formula & space group & case & theory & remark & result & measured \\
\hline
wurtzite cadmium oxide & P63mc, No. 186 & - & PBE & without LO-TO splitting & highest zone-center phonon frequency 432 cm⁻¹ & CdO (rocksalt, Fm-3m): highest zone-centre phonon 262 cm⁻¹ (infrared measurements) \\
SnSi5 & Imm2, No. 44 & -1% biaxial strain in the (001) plane & PET-OMAD-S (machine-learned potential) & - & lowest optical phonon at the zone centre (negative if imaginary) 78.91 cm⁻¹ & - \\
ReMoS3Te & P3m1, No. 156 & at 2 GPa & PBE+D3(BJ) & - & net magnetic moment 0.07 μB per atom & - \\
ScGa2AlN4 & P3m1 & +3.6% biaxial strain in the (0001) plane & PET-OMat-S (machine-learned potential) & - & energy relative to the unstrained cell 29.89 meV/atom; mean in-plane stress, positive in tension 10.20 GPa & - \\
Ni6Pt3Fe2Mn & Pmm2, No. 25 & - & PBEsol & - & density of states within about 0.4 eV of the Fermi level 0.854 states/eV per atom; spin polarisation near the Fermi level -30.37 %; largest spin moment on one atom 3.358 μB & - \\
BaSi2 (barium disilicide) & P6/mmm, No. 191 & at 1 GPa & PBEsol & - & density of states within about 0.2 eV of the Fermi level 0.564 states/eV per atom & - \\
tetragonal platinum(II) sulfide & - & +2% biaxial strain in the (001) plane, other dimensions held & HSE06@PBE & doubtful: the step to a band edge, which was taken from another method's bands, may not hold here & calculated smallest direct gap 1.557 eV & unstrained PtS (tetragonal, B17, P42/mmc): optical gap 0.8 eV (polycrystal) \\
BeS (beryllium sulfide) & F-43m, No. 216 & on the lattice of BeSe & GW (G0W0 from PBE) & - & calculated band gap 4.83 eV & unstrained BeS (F-43m): band gap 5.5 eV \\
Cs2Se (cesium selenide) & P63/mmc, No. 194 & at 1 GPa & PBE & - & calculated band gap 2.03 eV & - \\
ScCu2GaO4 & C2/m & - & LDA & doubtful & hole mass (harmonic mean over directions) 5.459 m_e & - \\
ordered Hg0.5Zn0.5Se & P-4m2, No. 115 & - & Stillinger-Weber (force field) & doubtful: it includes the strain energy of another functional's geometry & energy relative to the P-3m1 structure -395.5 meV/atom & - \\
Ru8Gd3C6 & Fmmm, No. 69 & - & PBE+U & - & formation energy -0.04 eV per atom & - \\
CdZnTe2 & P3m1 & +1.5% uniaxial strain along [11-20] & GLLB-SC & - & calculated band gap 1.41 eV & - \\
GeSi5C6 & P3m1, No. 156 & on the lattice of PbSi5C6 & RPBE & - & calculated smallest direct gap 3.157 eV & - \\
SnZrBa2O6 & P4/mmm, No. 123 & - & PBE & - & formation energy -2.70 eV per atom & - \\
Zn3HgS3Se & P3m1, No. 156 & - & MACE-MPA-0 (machine-learned potential) & - & shear modulus (Hill average) 24.65 GPa; Young's modulus (Hill average) 65.01 GPa; elastic constant C11 91.89 GPa; elastic constant C12 46.68 GPa; elastic constant C13 36.15 GPa; elastic constant C33 116.4 GPa & - \\
ordered Cd0.25Zn0.75O & Pm, No. 6 & - & PBE0@PBE & - & calculated smallest direct gap 2.708 eV & Cd0.25Zn0.75O (alloy, P63mc): band gap 2.46 eV (film, near-band-edge luminescence) \\
In3PBi2 & P3m1 & - & PET-OMat-S (machine-learned potential) & - & formation energy 0.02 eV per atom & - \\
BaCaTi2O6 & Fm-3m & +0.75% biaxial strain in the (111) plane & SevenNet-0 (machine-learned potential) & - & energy relative to the unstrained cell 1.451 meV/atom; mean in-plane stress, positive in tension 2.466 GPa & - \\
Zr2LaKO6 & P4/mmm, No. 123 & - & r2SCAN & doubtful & mean electron effective mass 0.61 electron masses & - \\
AgTi & P4/nmm, No. 129 & on the lattice of TiCu & LDA & - & density of states within about 0.2 eV of the Fermi level 0.440 states/eV per atom; mean Fermi velocity 5.118 10⁵ m/s & - \\
α-germanium telluride & R3m, No. 160 & +1.6% biaxial strain in the (0001) plane, other dimensions held & HSE06@PBE & - & calculated band gap 0.82 eV & unstrained GeTe (distorted rock salt, R3m): band gap 0.6 eV \\
ScSnInC2 & P-4m2 & - & TPSS & - & volume 20.6 Å³ per atom & - \\
Fe3Mn & R-3m, No. 166 & - & PBEsol & - & volume 10.9 Å³ per atom & - \\
ordered PdTe0.5Se0.5 & P-6m2, No. 187 & - & SevenNet-l3i5 (machine-learned potential) & without LO-TO splitting & highest zone-center phonon frequency 248 cm⁻¹ & - \\
Sn2P & I41/amd & - & PBEsol & - & density of states within about 0.2 eV of the Fermi level 0.378 states/eV per atom & - \\
WZrS4 & I-4 & - & PBE & - & density 4.147 g/cm³; mean distance to the nearest neighbour 2.294 Å; lattice constant a 5.566 Å; lattice constant c 10.43 Å; mean distance from the Zr site to its 4 nearest neighbours 2.456 Å & - \\
Fe3NdBa2O8 & P4/mmm, No. 123 & - & PBE+U & - & formation energy -2.55 eV per atom & - \\
YGe2SbTe5 & P3m1, No. 156 & +0.75% biaxial strain in the (0001) plane & rev-vdW-DF2 & - & energy relative to the unstrained cell 0.773 meV/atom; mean in-plane stress, positive in tension 0.567 GPa & - \\
Sr2OCl2 & Cmmm, No. 65 & at 3 GPa & PET-OMAD-S (machine-learned potential) & - & volume 21.8 Å³ per atom & - \\
ordered InSb0.25As0.75 & P3m1, No. 156 & +0.8% biaxial strain in the (0001) plane & PBEsol & - & strain normal to the (0001) plane -0.499 % & - \\
MoSSe & P-3m1, No. 164 & +3% uniaxial strain along [0001] & PBE+D3(BJ) & without LO-TO splitting & highest zone-center phonon frequency 438 cm⁻¹ & MoSSe (Janus 2H-type monolayer, P3m1): highest zone-centre phonon 441 cm⁻¹ (monolayer, 298 K, Raman) \\